Computed values

GdPt in #63 was studied in r2SCAN, where its ΔH_f equals -1.28 eV per atom. Experiment gives GdPt (Pnma) a formation enthalpy of -218.6 kJ/mol (powder, direct synthesis calorimetry).